First-principles data

Compound	Space group	Functional	Volume per atom [Å3/atom]	measured
orthorhombic SrB4O7	Pmn2_1	DFT-LDA	8.1	volume = 8.37 Å³/atom (diffraction)
EuMg2Sb2	P-3m1	PBE+D3	28.2	volume = 29.49 Å³/atom (diffraction)